Calculated properties

rhombohedral Li₅Mg₃Pd₅Ge₅ (R3m)
functional: DFT (PBEsol)
cell volume per atom: 15 A^3/atom

triclinic Bi₈GaB₂₃S₄₈ (P1)
functional: r2SCAN+rVV10
cell volume per atom: 22 A^3/atom

tetragonal Ag₃Sn (I4/mmm)
functional: DFT (r2SCAN)
cell volume per atom: 19 A^3/atom
measured: Ag3Sn (Pmmn): volume = 18.49 Å³/atom (diffraction)

orthorhombic Li₂Bi (Cmcm)
functional: r2SCAN+rVV10
cell volume per atom: 21 A^3/atom

CaBiBr2 (P-3m1)
functional: rev-vdW-DF2
cell volume per atom: 34 A^3/atom

rhombohedral RbScP₂O₇ (R3m)
functional: DFT (PBEsol)
cell volume per atom: 15 A^3/atom

TlCdF3 (Pm-3m)
functional: DFT (r2SCAN)
cell volume per atom: 17 A^3/atom

hexagonal Cs₃LiO (P6₃/mcm)
functional: DFT (r2SCAN)
cell volume per atom: 60 A^3/atom

Ni4Be3 (P4/mmm)
functional: DFT (r2SCAN)
cell volume per atom: 9 A^3/atom

tetragonal CsRb₂OBr (P4/mmm)
functional: r2SCAN+rVV10
cell volume per atom: 34 A^3/atom

BaAsS3 (P21/c)
functional: DFT (r2SCAN)
cell volume per atom: 28 A^3/atom

cubic La₅Ru₃Al₂ (I2₁3)
functional: DFT (r2SCAN)
cell volume per atom: 25 A^3/atom

hexagonal LiRh₆B₄ (P-6m2)
functional: DFT (r2SCAN)
cell volume per atom: 11 A^3/atom

orthorhombic PbPdO₂ (Imma)
functional: hybrid DFT (HSE06)
cell volume per atom: 15 A^3/atom
measured: volume = 15.05 Å³/atom (diffraction)

orthorhombic CaZnAl (Imma)
functional: DFT (r2SCAN)
cell volume per atom: 20 A^3/atom

KGeCl3 (P21/m)
functional: r2SCAN+rVV10
cell volume per atom: 28 A^3/atom

wurtzite BP
functional: DFT (r2SCAN)
cell volume per atom: 12 A^3/atom
measured: BP (F-43m): volume = 11.77 Å³/atom (diffraction)

triclinic BeHfF₆ (P1)
functional: rev-vdW-DF2
cell volume per atom: 11 A^3/atom

hexagonal ordered Ta₀.₅Nb₀.₅S₂ (P-6m2)
functional: DFT-LDA
cell volume per atom: 18 A^3/atom

Mg9NiCu8Sn9 (I-4m2), no spin
functional: DFT (r2SCAN)
cell volume per atom: 20 A^3/atom

orthorhombic LiMnS₂ (Pnnm)
functional: DFT (r2SCAN)
cell volume per atom: 16 A^3/atom

hexagonal CaIr₃B₄ (P6₃/m)
functional: DFT (PBEsol)
cell volume per atom: 11 A^3/atom

tetragonal Rb₂AuGaF₆ (I4/mmm)
functional: hybrid DFT (HSE06)
cell volume per atom: 18 A^3/atom

monoclinic TlVO₂F₂ (P2₁)
functional: PBE0
cell volume per atom: 17 A^3/atom